Calculations on Fe5Co4Pd [P4/m] with r2SCAN meta-GGA yield a magnetic moment per atom of 2.26 Bohr magnetons per atom.
With DFT (PBEsol), we obtain for La3Sn [Pm-3m] (remark: doubtful) an average v_F of 3.216 10⁵ m/s.
With vdW-DF-cx, we obtain for CaAl2Si2O8 (CAS2) [P-3c1] (remark: doubtful: it includes the strain energy of another functional's geometry) a formation energy of -3.03 eV atom⁻¹. Experimentally, CaAl2Si2O8 (anorthite, P-1) has a formation enthalpy of -4215.6 kJ/mol, or -3.3609 eV/atom (298 K).
Calculations on Ga6BSi2 [P-62m] with DFT (PBE) yield a volumetric mass density of 5.425 g/cc, an average nearest-neighbor distance ⟨d_NN⟩ of 2.594 Å, a lattice constant a of 6.986 Å, a unit-cell parameter c of 3.514 Å and a mean first-shell distance at the Ga site of 2.839 Å.
Calculations on Mo3Fe3Al2 [R-3m] with MACE-MPA-0 (machine-learned potential) yield a formation energy of -0.08 eV atom⁻¹.
With DFT (PBE), we obtain for Co2Pd2Si3Ge [Pm] an average volume per atom of 13.8 A^3/atom.
With GFN1-xTB (tight binding), we obtain for TiMo3S4Se4 [Pmm2] (+2% biaxial strain in the (010) plane) (remark: doubtful: it relaxed to a cell whose proportions differ from the given one's by over 8%) a density of states within about 0.4 eV of the Fermi energy of 0.400 states/eV per atom, an E_strained − E_unstrained of -2.523 meV atom⁻¹ and a mean in-plane stress (negative in compression) of 2.857 GPa.
With PET-MAD-S 1.6+D3(BJ) (machine-learned potential), we obtain for Mg2GeO4 (magnesium orthogermanate) [P-3m1] (-0.8% uniaxial strain along [11-20]) an average volume per atom of 10.8 A^3/atom. When unstrained Mg2GeO4 (Fd-3m) is measured, the volume is 10.01 Å³/atom (diffraction).
Calculations on YPbPS [P4/mmm] with MACE-MPA-0 (machine-learned potential) yield a B_0 of 68 GPa.
With MS2, we obtain for zinc-blende ZnS [F-43m] (-0.75% uniaxial strain along [111]) an average volume per atom of 19.5 A^3/atom. In experiments on unstrained ZnS (F-43m), the volume is 19.78 Å³/atom (diffraction).
With GW (G0W0@PBE), we obtain for rock salt lead telluride [Fm-3m] a calculated bandgap of 1.13 eV. Experiment gives it a band gap of 0.19 eV (rock salt, 4 K, earlier experiment).
With rSCAN, we obtain for Sb2Fe2P3Cl3 [Pmm2] a magnetic moment per atom of 0.54 Bohr magnetons per atom.